Computed values

r²SCAN+U run on CaWSbO6 [C2/c] finished: volume = 13.4 A^3/atom
r2SCAN meta-GGA run on orthorhombic BPd₄Sn [Cmc2₁] finished: volume = 15.3 A^3/atom
r2SCAN meta-GGA run on BaNi3Ga2 [C2/m] finished: volume = 18.5 A^3/atom
r²SCAN+rVV10 run on C17H18N2O3 [P-1] finished: volume = 8.7 A^3/atom
r²SCAN+rVV10 run on tetragonal Br₃SbSrYb₂ [P4/mmm] finished: volume = 33.1 A^3/atom
r2SCAN meta-GGA run on cubic BaNbS₃ [Pm3̄m] finished: volume = 23.2 A^3/atom
r²SCAN+rVV10 run on tetragonal KMg₄Sb₃ [P4/mmm] finished: volume = 30.1 A^3/atom
r²SCAN+U run on monoclinic CoGaO₆Te [C2/c] finished: volume = 10.4 A^3/atom
r²SCAN+rVV10 run on monoclinic C₂H₄F₂O₆Pb₂S₂ [C2/c] finished: volume = 11.9 A^3/atom; vs experimental value: volume 11.99 Å³/atom (100 K, diffraction)
r2SCAN meta-GGA run on tetragonal MgSnSr [P4/nmm] finished: volume = 30.3 A^3/atom; vs experimental value: MgSnSr (Pnma): volume 29.35 Å³/atom (diffraction)
r2SCAN meta-GGA run on cubic Ba₂IrPdZn₆ [Fm3̄m] finished: volume = 23.2 A^3/atom
r2SCAN meta-GGA run on LaPd2Si [Cmcm] finished: volume = 20.0 A^3/atom
r2SCAN meta-GGA run on Zr2TcRu [Fm-3m] finished: volume = 17.4 A^3/atom
r2SCAN meta-GGA run on tetragonal NNiSbSr₂ [P4/mmm] finished: volume = 22.9 A^3/atom
r2SCAN meta-GGA run on orthorhombic Ga₈La₃Mg₃ [Immm] finished: volume = 21.4 A^3/atom
r²SCAN+rVV10 run on monoclinic Cl₈HfZn₂ [C2/m] finished: volume = 26.1 A^3/atom
r2SCAN meta-GGA run on monoclinic AgCs₂H₃ [C2/c] finished: volume = 26.1 A^3/atom
r2SCAN meta-GGA run on tetragonal Rh₅Sb₂Y₂ [P4/mmm] finished: volume = 19.0 A^3/atom
r2SCAN meta-GGA run on monoclinic ordered PdSn₀.₂₅Si₀.₇₅ [Pm] finished: volume = 16.0 A^3/atom
r2SCAN meta-GGA run on tetragonal NiPd₂Ta [I4/mmm] finished: volume = 14.2 A^3/atom
r2SCAN meta-GGA run on monoclinic Al₂Pt₈Ta [C2/m] finished: volume = 15.1 A^3/atom
r2SCAN meta-GGA run on orthorhombic Ga₁₀La₃Pd [Pmmm] finished: volume = 21.0 A^3/atom
r2SCAN meta-GGA run on monoclinic Ca₂MgO₆Pt [C2/m] finished: volume = 11.6 A^3/atom
r2SCAN meta-GGA run on hexagonal Au₆CaZn₄ [P6̄m2] finished: volume = 17.9 A^3/atom
r2SCAN meta-GGA run on monoclinic Al₂SZr₆ [P2₁/c] finished: volume = 21.1 A^3/atom
r2SCAN meta-GGA run on monoclinic CmTaO₄ [P2/c] finished: volume = 13.1 A^3/atom
r2SCAN meta-GGA run on VFeB4 [P6/mmm] finished: volume = 7.7 A^3/atom
r²SCAN+U run on monoclinic Fe₃(SO₄)₄·2H₂O [P2₁/c] finished: volume = 10.7 A^3/atom; vs experimental value: volume 10.63 Å³/atom (diffraction)
r2SCAN meta-GGA run on Nb2IrSi2 [P4/mbm] finished: volume = 15.1 A^3/atom
r2SCAN meta-GGA run on RbCuMnS3 [P21/m] finished: volume = 21.4 A^3/atom
r2SCAN meta-GGA run on rhombohedral Cr₈TaZr₃ [R3m] finished: volume = 14.7 A^3/atom
r²SCAN+U+rVV10 run on trigonal Cl₆PbV₂ [P3̄1m] finished: volume = 24.6 A^3/atom